{"compound": "BiInO6W", "space_group": "Pna2_1", "method": "r2SCAN", "total magnetic moment per atom [μB/atom]": 0.0}
{"compound": "Nb3V3O8", "space_group": "P-1", "method": "r2SCAN+U", "theoretical density [g/cm^3]": 5.95, "energy above the convex hull of competing phases [meV/atom]": 65}
{"compound": "Ru4ScZr3(100) surface", "space_group": "Im-3m", "method": "r2SCAN", "specific surface energy [J/m^2]": 2.5}
{"compound": "BBe2CuSe4", "space_group": "I-42m", "system": "carriers: electrons", "method": "a model fitted to full electron-phonon transport (PBEsol, on bands fitted to HSE06's, with spin-orbit coupling)", "maximum n-type power factor (direction-averaged, from a model fitted to full matrix elements) [μW/(cm K²)]": 22}
{"compound": "AcInMg2", "space_group": "Fm-3m", "method": "PBEsol", "average volume per atom [Å³/atom]": 27}
{"compound": "F3NO2Zn", "space_group": "P6_3/m", "method": "r2SCAN+rVV10", "E_f [eV atom⁻¹]": -1.3}
{"compound": "Pb4Sn2Ta2O13", "space_group": "C2221", "system": "(100) surface", "method": "r2SCAN", "ionization potential [eV]": 5.7}
{"compound": "Cu4Se4Ti", "space_group": "R3m", "method": "HSE06", "computed energy band gap [eV]": 0.8, "experiment": "Cu4Se4Ti (cubic, sulvanite-related 2x2x2 superstructure, F-43c): band gap 1.15 eV (film, spectroscopic ellipsometry)"}